DFT results

Compound	Symmetry	Case	Method	Remark	Result	lab value
ordered Mg0.5Zn0.5GaAlO4	Imm2	-1.5% (001) biaxial strain	HSE	-	photon energy at which the absorption coefficient reaches 10 μm⁻¹ 6.416 eV; reflectance R at λ = 589 nm 7.157 %; refractive index n (λ = 589 nm) 1.730; imaginary part of the refractive index at 589 nm 0.000; refractive index n (λ = 193 nm) 1.959; imaginary part of the refractive index at 193 nm 0.153	-
Tl2LiAgBr2Cl2	Pmm2	lattice parameters set to Cs2LiAgBr2Cl2 values	CAM-B3LYP	-	photon energy at which the absorption coefficient reaches 10 μm⁻¹ 6.791 eV; reflectance R at λ = 589 nm 8.075 %; refractive index n (λ = 589 nm) 1.794; imaginary part of the refractive index at 589 nm 0.000; refractive index n (λ = 193 nm) 2.242; imaginary part of the refractive index at 193 nm 0.000	-
SO2	Aea2	-0.8% uniaxial strain along [100]	rev-vdW-DF2	-	photon energy at which the absorption coefficient reaches 10 μm⁻¹ 3.395 eV; reflectance R at λ = 589 nm 9.390 %; refractive index n (λ = 589 nm) 1.884; imaginary part of the refractive index at 589 nm 0.000; refractive index n (λ = 193 nm) 1.654; imaginary part of the refractive index at 193 nm 0.018	SO2 (Aea2): refractive index = 1.48 (film, at 670 nm, 85 K, two-angle laser interferometry)
AgYS2O8	C2/m	-	r²SCAN	-	photon energy at which the absorption coefficient reaches 10 μm⁻¹ 6.349 eV; reflectance R at λ = 589 nm 6.263 %; refractive index n (λ = 589 nm) 1.668; imaginary part of the refractive index at 589 nm 0.000; refractive index n (λ = 193 nm) 2.053; imaginary part of the refractive index at 193 nm 0.174	-
2H-tungsten ditelluride	P63/mmc	at a pressure of 4 GPa	DD-RSH-CAM	-	photon energy at which the absorption coefficient reaches 10 μm⁻¹ 1.702 eV; reflectance R at λ = 589 nm 43.06 %; refractive index n (λ = 589 nm) 4.502; imaginary part of the refractive index at 589 nm 1.165; refractive index n (λ = 193 nm) 1.593; imaginary part of the refractive index at 193 nm 2.558	-
Sr2AgO2I	R-3m	on the lattice of Sr2AgO2Br	GGA-PBEsol	-	photon energy at which the absorption coefficient reaches 10 μm⁻¹ 3.107 eV; reflectance R at λ = 589 nm 16.42 %; refractive index n (λ = 589 nm) 2.363; imaginary part of the refractive index at 589 nm 0.000; refractive index n (λ = 193 nm) 2.351; imaginary part of the refractive index at 193 nm 1.096	-
BiAsSb2S3Te3	Pm	-	HSE06+D3(BJ)	doubtful	photon energy at which the absorption coefficient reaches 10 μm⁻¹ 1.307 eV	-
orthorhombic magnesium silicon nitride	-	-	r²SCAN	-	photon energy at which the absorption coefficient reaches 10 μm⁻¹ 6.016 eV; reflectance R at λ = 589 nm 11.74 %; refractive index n (λ = 589 nm) 2.043; imaginary part of the refractive index at 589 nm 0.000; refractive index n (λ = 193 nm) 2.905; imaginary part of the refractive index at 193 nm 0.593	-
Bi2Te3	P21/m	-	PBEsol0	-	photon energy at which the absorption coefficient reaches 10 μm⁻¹ 2.162 eV; reflectance R at λ = 589 nm 50.10 %; refractive index n (λ = 589 nm) 5.839; imaginary part of the refractive index at 589 nm 0.185; refractive index n (λ = 193 nm) 0.762; imaginary part of the refractive index at 193 nm 1.438	Bi2Te3 (phase not stated): refractive index = 9.2 (mean over infrared transmission region)
LiAlSnSe4	I-4	-	r2SCAN0	-	photon energy at which the absorption coefficient reaches 10 μm⁻¹ 3.960 eV; reflectance R at λ = 589 nm 16.21 %; refractive index n (λ = 589 nm) 2.348; imaginary part of the refractive index at 589 nm 0.000; refractive index n (λ = 193 nm) 2.904; imaginary part of the refractive index at 193 nm 1.224	-
Ag3AlGa2S6	P31m	P31m chemical order, 67% hetero-pairs	MN15-L	-	photon energy at which the absorption coefficient reaches 10 μm⁻¹ 2.889 eV; reflectance R at λ = 589 nm 25.05 %; refractive index n (λ = 589 nm) 3.004; imaginary part of the refractive index at 589 nm 0.016; refractive index n (λ = 193 nm) 2.412; imaginary part of the refractive index at 193 nm 1.704	-
AuAlSnSe4	C2	ordered I-4 structure	r²SCAN	-	photon energy at which the absorption coefficient reaches 10 μm⁻¹ 1.546 eV; reflectance R at λ = 589 nm 24.31 %; refractive index n (λ = 589 nm) 2.776; imaginary part of the refractive index at 589 nm 0.642; refractive index n (λ = 193 nm) 2.040; imaginary part of the refractive index at 193 nm 1.763	-
SrO	P63/mmc	+1% biaxial strain in the (11-20) plane	GGA-PBEsol	-	photon energy at which the absorption coefficient reaches 10 μm⁻¹ 3.660 eV; reflectance R at λ = 589 nm 13.03 %; refractive index n (λ = 589 nm) 2.130; imaginary part of the refractive index at 589 nm 0.000; refractive index n (λ = 193 nm) 2.028; imaginary part of the refractive index at 193 nm 0.534	unstrained SrO (Fm-3m): refractive index = 1.8695 (at 600 nm)
zinc oxide	P3m1	uniaxially strained by -2.4% along [11-20]	r²SCAN	-	photon energy at which the absorption coefficient reaches 10 μm⁻¹ 3.048 eV; reflectance R at λ = 589 nm 12.51 %; refractive index n (λ = 589 nm) 2.039; imaginary part of the refractive index at 589 nm 0.295; refractive index n (λ = 193 nm) 2.014; imaginary part of the refractive index at 193 nm 0.399	unstrained ZnO (zincite, P63mc): refractive index = 2
Ca2Mg2SiGe	Pmc21	-	r²SCAN	-	photon energy at which the absorption coefficient reaches 10 μm⁻¹ 1.541 eV; reflectance R at λ = 589 nm 51.43 %; refractive index n (λ = 589 nm) 5.090; imaginary part of the refractive index at 589 nm 2.198; refractive index n (λ = 193 nm) 0.872; imaginary part of the refractive index at 193 nm 1.912	-
ordered In2SSe1.5Te0.5	Pm	-	HSE06+D3(BJ)	-	photon energy at which the absorption coefficient reaches 10 μm⁻¹ 2.454 eV; reflectance R at λ = 589 nm 28.20 %; refractive index n (λ = 589 nm) 3.244; imaginary part of the refractive index at 589 nm 0.251; refractive index n (λ = 193 nm) 1.967; imaginary part of the refractive index at 193 nm 2.015	-
Y3GaO6	Cmc21	at a pressure of 10 GPa	r²SCAN	-	photon energy at which the absorption coefficient reaches 10 μm⁻¹ 5.477 eV; reflectance R at λ = 589 nm 11.14 %; refractive index n (λ = 589 nm) 2.002; imaginary part of the refractive index at 589 nm 0.000; refractive index n (λ = 193 nm) 2.531; imaginary part of the refractive index at 193 nm 0.500	-
α-CO	P213	-3.6% uniaxial strain along [001], other dimensions held	DD-RSH-CAM	-	photon energy at which the absorption coefficient reaches 10 μm⁻¹ 12.59 eV; reflectance R at λ = 589 nm 1.685 %; refractive index n (λ = 589 nm) 1.298; imaginary part of the refractive index at 589 nm 0.000; refractive index n (λ = 193 nm) 1.333; imaginary part of the refractive index at 193 nm 0.000	CO (P213): refractive index = 1.3 (film, at 632.8 nm, 20 K, laser interferometry)
B4BiAsSb2	Amm2	-0.8% (001) biaxial strain	evGW0@r2SCAN	-	photon energy at which the absorption coefficient reaches 10 μm⁻¹ 3.148 eV; reflectance R at λ = 589 nm 31.23 %; refractive index n (λ = 589 nm) 3.533; imaginary part of the refractive index at 589 nm 0.047; refractive index n (λ = 193 nm) 2.223; imaginary part of the refractive index at 193 nm 3.244	-
KGaC2O6	R-3	-	r²SCAN	-	photon energy at which the absorption coefficient reaches 10 μm⁻¹ 5.567 eV; reflectance R at λ = 589 nm 6.420 %; refractive index n (λ = 589 nm) 1.679; imaginary part of the refractive index at 589 nm 0.000; refractive index n (λ = 193 nm) 2.009; imaginary part of the refractive index at 193 nm 0.351	-
Sr2TeSe2	I4/mmm	-	GGA-PBEsol	-	photon energy at which the absorption coefficient reaches 10 μm⁻¹ 1.900 eV; reflectance R at λ = 589 nm 32.45 %; refractive index n (λ = 589 nm) 3.545; imaginary part of the refractive index at 589 nm 0.580; refractive index n (λ = 193 nm) 1.649; imaginary part of the refractive index at 193 nm 1.727	-
Fr2TeCl6	Fm-3m	+2.4% equibiaxial strain in (110), other strain components zero	r²SCAN	-	photon energy at which the absorption coefficient reaches 10 μm⁻¹ 3.225 eV; reflectance R at λ = 589 nm 12.33 %; refractive index n (λ = 589 nm) 2.082; imaginary part of the refractive index at 589 nm 0.000; refractive index n (λ = 193 nm) 0.504; imaginary part of the refractive index at 193 nm 0.045	-
TlIF6	R-3m	-	r²SCAN	-	photon energy at which the absorption coefficient reaches 10 μm⁻¹ 4.073 eV; reflectance R at λ = 589 nm 8.519 %; refractive index n (λ = 589 nm) 1.824; imaginary part of the refractive index at 589 nm 0.000; refractive index n (λ = 193 nm) 1.957; imaginary part of the refractive index at 193 nm 0.105	-
PbTiO3	R-3c	-	HSE	-	photon energy at which the absorption coefficient reaches 10 μm⁻¹ 4.078 eV; reflectance R at λ = 589 nm 19.67 %; refractive index n (λ = 589 nm) 2.594; imaginary part of the refractive index at 589 nm 0.000; refractive index n (λ = 193 nm) 2.637; imaginary part of the refractive index at 193 nm 1.706	PbTiO3 (tetragonal, P4mm): refractive index = 2.75 (at 589 nm)
cubic perovskite potassium niobate	-	uniaxially strained by +3% along [001]	AM05	-	photon energy at which the absorption coefficient reaches 10 μm⁻¹ 2.115 eV; reflectance R at λ = 589 nm 31.07 %; refractive index n (λ = 589 nm) 3.456; imaginary part of the refractive index at 589 nm 0.445; refractive index n (λ = 193 nm) 1.729; imaginary part of the refractive index at 193 nm 0.694	unstrained KNbO3 (amorphous): refractive index = 2.119 (barrier layer amorphised by He ion implantation, waveguide mode profiling)
ordered YGa2Sc0.5Al0.5N4	Amm2	uniaxially strained by -1% along [001]	GGA-PBEsol	-	photon energy at which the absorption coefficient reaches 10 μm⁻¹ 3.158 eV; reflectance R at λ = 589 nm 24.18 %; refractive index n (λ = 589 nm) 2.933; imaginary part of the refractive index at 589 nm 0.070; refractive index n (λ = 193 nm) 2.050; imaginary part of the refractive index at 193 nm 1.979	-
SrBiO3	C2/m	-	GGA-PBEsol	-	photon energy at which the absorption coefficient reaches 10 μm⁻¹ 1.062 eV; reflectance R at λ = 589 nm 12.70 %; refractive index n (λ = 589 nm) 2.046; imaginary part of the refractive index at 589 nm 0.312; refractive index n (λ = 193 nm) 1.845; imaginary part of the refractive index at 193 nm 1.372	-
Zn8S5Se2Te	P3m1	-0.75% biaxial strain in the (0001) plane	HSE	-	photon energy at which the absorption coefficient reaches 10 μm⁻¹ 3.957 eV; reflectance R at λ = 589 nm 18.73 %; refractive index n (λ = 589 nm) 2.526; imaginary part of the refractive index at 589 nm 0.009; refractive index n (λ = 193 nm) 3.071; imaginary part of the refractive index at 193 nm 1.803	-
ordered CdS0.8Se0.2	I4/m	uniaxially strained by +2% along [001]	r²SCAN	-	photon energy at which the absorption coefficient reaches 10 μm⁻¹ 2.734 eV; reflectance R at λ = 589 nm 28.42 %; refractive index n (λ = 589 nm) 3.282; imaginary part of the refractive index at 589 nm 0.065; refractive index n (λ = 193 nm) 1.554; imaginary part of the refractive index at 193 nm 1.850	-
Zn2BiSbO6	R-3	-	evGW@r2SCAN	-	photon energy at which the absorption coefficient reaches 10 μm⁻¹ 4.941 eV; reflectance R at λ = 589 nm 11.81 %; refractive index n (λ = 589 nm) 2.047; imaginary part of the refractive index at 589 nm 0.000; refractive index n (λ = 193 nm) 2.517; imaginary part of the refractive index at 193 nm 0.925	-
CsAs4N3O6	P6/mmm	-	r2SCAN+rVV10	-	photon energy at which the absorption coefficient reaches 10 μm⁻¹ 4.176 eV; reflectance R at λ = 589 nm 11.28 %; refractive index n (λ = 589 nm) 2.011; imaginary part of the refractive index at 589 nm 0.000; refractive index n (λ = 193 nm) 2.184; imaginary part of the refractive index at 193 nm 0.796	-
KBaAgHfS4	P-42c	-	MS1	-	photon energy at which the absorption coefficient reaches 10 μm⁻¹ 3.225 eV; reflectance R at λ = 589 nm 18.04 %; refractive index n (λ = 589 nm) 2.471; imaginary part of the refractive index at 589 nm 0.111; refractive index n (λ = 193 nm) 1.980; imaginary part of the refractive index at 193 nm 1.258	-